DFT results

[r²SCAN] Zr6FeAl2 (space group P-62m), no spin: volume per atom = 20.2 Å³/atom; vs lab value: Zr6FeAl2 (P-62m): volume 20.29 Å³/atom (diffraction)
[r²SCAN+rVV10] MgSO3·5H2O (space group P1, triclinic), non-spin-polarized: volume per atom = 8.0 Å³/atom
[HSEsol] Rb2AgGaBr6 (space group Fm-3m): volume per atom = 29.9 Å³/atom
[r²SCAN] HgF2 (mercuric fluoride) (space group I4_1/amd, tetragonal): volume per atom = 19.1 Å³/atom; vs lab value: HgF2 (Fm-3m): volume 14.17 Å³/atom (diffraction)
[r²SCAN] Cr1 Na2 O6 Os1 (space group R-3, rhombohedral): volume per atom = 10.6 Å³/atom
[r²SCAN+rVV10] Cu3 O4 (space group C2/m, monoclinic): volume per atom = 10.2 Å³/atom
[PBE] filled skutterudite ThFe4P12: volume per atom = 14.0 Å³/atom; vs lab value: volume 13.96 Å³/atom (diffraction)
[r²SCAN] LiHS (lithium hydrosulfide) (space group Cmc2_1, orthorhombic): volume per atom = 15.2 Å³/atom; vs lab value: LiHS (Ama2): volume 15.90 Å³/atom (diffraction)